As measured, GdFeO3 (Pnma) has a = 5.608, b = 7.668, c = 5.349 Å (powder XRD, on the paper's own axes). GdFeO3 (Pnma) was studied in LDA, where its lattice constant a equals 5.382 Å, its b lattice parameter equals 7.308 Å and its unit-cell parameter c equals 5.090 Å.
Measurements on KNb3O8 (Cmcm) find a = 3.799, b = 21.16, c = 8.903 Å (diffraction, on the paper's own axes). KNb3O8 (Cmcm) was studied in vdW-DF3-opt2, where its lattice constant a equals 3.806 Å, its b lattice parameter equals 21.223 Å and its unit-cell parameter c equals 8.941 Å.
Experiment gives PbB4O7 (Pmn21) a = 10.86, b = 4.463, c = 4.251 Å (293 K, diffraction, on the paper's own axes). PbB₄O₇ (lead tetraborate) (Pmn2₁) was studied in BLYP, where its lattice constant a equals 11.076 Å, its b lattice parameter equals 4.542 Å and its unit-cell parameter c equals 4.333 Å.
As measured, Co2MnSi (Fm-3m) has a = 5.656 Å (L21 full Heusler). Heusler Co2MnSi (Fm-3m) was studied in revPBE+D3, where its lattice constant a equals 5.552 Å.
As measured, Li2O (Fm-3m) has a = 4.628 Å (antifluorite). Within vdW-DF3-opt2, alpha-lithium oxide is found to have a lattice constant a of 4.589 Å.
When PtGe (Pnma) is measured, a = 5.75, b = 3.72, c = 6.11 Å (powder, X-ray diffraction, on the paper's own axes). MnP-type platinum monogermanide (Pnma) was studied in revPBE+D3, where its lattice constant a equals 5.722 Å, its b lattice parameter equals 3.686 Å and its unit-cell parameter c equals 6.062 Å.
In experiments on W18O49 (P2/m), a = 18.318, b = 3.783, c = 14.028 Å (diffraction structure refinement, on the paper's own axes). Magnéli phase violet tungsten oxide was studied in rev-vdW-DF2, where its lattice constant a equals 14.107 Å, its b lattice parameter equals 3.804 Å, its unit-cell parameter c equals 17.793 Å and its angle between the a and c axes equals 110.58 °.
Experiment gives Mn7SiO12 (I41/acd) a = 9.44, c = 18.76 Å (braunite). Within vdW-DF3-opt2, Mn7SiO12 (I41/acd) is found to have a lattice constant a of 9.448 Å and a unit-cell parameter c of 18.592 Å.